Crystal, Symmetry, Case, Method, Remark, Result, lab value
Zr₃Co, "Cmcm, No. 63", +2.25% shear strain between [010] and [001], r2SCAN+SOC, -, calculated energy band gap 0.00 eV, -
LaCo₂SbAs, "Fmm2, No. 42", -, SevenNet-0 (machine-learned potential), -, average volume per atom 19.1 Å3/atom, -
Pb₃MgSe₂Te₂, "R3m, No. 160", -, RS-DDH, -, calculated min. direct gap 1.016 eV, -
ScAl₃N₄, "P3m1, No. 156", -0.5% biaxial strain in the (0001) plane, PET-MAD-S 1.6 (machine-learned potential), -, E_strain 0.635 meV atom⁻¹; ⟨σ∥⟩ (tension positive) -1.808 GPa, -
ZnCdSi₂Ge₂O₁₀, "C2, No. 5", -, r²SCAN, doubtful: the cell and its end members may not have kept one structure, "energy of mixing ΔE_mix (reference states: CdSiGeO₅ and ZnSiGeO₅, both in space group C2/c) 30.52 meV atom⁻¹", -
Mg₂Sc₂Cu, "I4/mmm, No. 139", -1.5% uniaxial strain along [100], r²SCAN, without LO-TO splitting, top zone-centre optical mode 265 1/cm, -
Sc₈Si₃C₃, "C2, No. 5", -, PET-OMat-S (machine-learned potential), doubtful: the cell and its end members may not have kept one structure, "energy of mixing ΔE_mix (reference states: Sc₄C₃ and Sc₄Si₃, both in space group I-43d) 109.8 meV atom⁻¹", -
RbCd₅, "P6/mmm, No. 191", -, GGA-PBEsol, -, ρ0λ within the basal plane 22.26 10⁻¹⁶ Ω m²; ρ0λ along c 9.331 10⁻¹⁶ Ω m²; νH 0.319; isotropic aggregate VP 2.749 km/s; vt (polycrystal) 1.417 km/s; elastic Debye temperature θD 158.8 K, -
Ti₄Si₃Ge, "C2/m, No. 12", -, r2SCAN+rVV10, -, DOS within ~0.2 eV of EF 0.519 states/eV per atom, -
RbKZnSn, P21/m, -, DFT-LDA, without LO-TO splitting, top zone-centre optical mode 242 1/cm, -
Os₂Se₅, "C2/m, No. 12", -, HSE, -, calculated energy band gap 0.00 eV, -
VMo₃, "Immm, No. 71", -, HSE03, -, min. optical phonon freq. at Γ (imag. as negative) 189.7 1/cm, -
TaNiGa, "F-43m, No. 216", -, GGA-PBEsol, -, ΔEf -0.36 eV per atom, -
Ca₄N₂ClI, "R-3m, No. 166", -, r2SCAN+D3(BJ)-ATM, -, static εr 12.7, -
Al₆N₂P₃As, "P3m1, No. 156", -, PET-MAD-S 1.6 (machine-learned potential), -, min. optical phonon freq. at Γ (imag. as negative) 60.41 1/cm, -
CuSiO₃, "Pmma, No. 51", -0.5% biaxial strain in the (001) plane, SevenNet-0+D3(BJ) (machine-learned potential), not the ground state, E_strain 0.256 meV atom⁻¹; ⟨σ∥⟩ (tension positive) -0.721 GPa, -
RbCsCaH₄, "I4mm, No. 107", -, rev-vdW-DF2, -, calculated energy band gap 3.04 eV, -
LaBr₃, "Cmcm, No. 63", -, r2SCAN+D3(BJ), -, ΔEf -2.51 eV per atom, "LaBr3 (P63/m): formation enthalpy = -907.3 kJ/mol (powder, 298.15 K, solution calorimetry in HCl)"
stannite Cu2CdSnSe4, I-42m, +4.5% uniaxial strain along [001], SOGGA, -, average volume per atom 24.0 Å3/atom, unstrained Cu2CdSnSe4 (I-42m): volume = 24.26 Å³/atom (diffraction)
NaCd₂GaSe₂S₂, "Fmm2, No. 42", -, GGA-PBEsol, -, bulk modulus 45 GPa, -
ZrPt₄Sn, "F-43m, No. 216", -, HSE, -, average volume per atom 17.4 Å3/atom, -
InSeS2, P1, -, r2SCAN+D3(BJ), -, ΔEf -0.42 eV per atom, -
Sc4PTe4, C2/m, -, r²SCAN, -, mass density 5.113 g cm⁻³; mean NN distance 2.781 Å; cell parameter a 13.53 Å; b 4.017 Å; cell parameter along the c axis 9.988 Å; angle β between the conventional lattice vectors a and c 120.4 degrees, -
CaC2-type SrC₂, -, "-4.5% biaxial strain in the (001) plane, other dimensions held", r²SCAN, -, E_strain 34.83 meV atom⁻¹; ⟨σ∥⟩ (tension positive) -7.274 GPa, -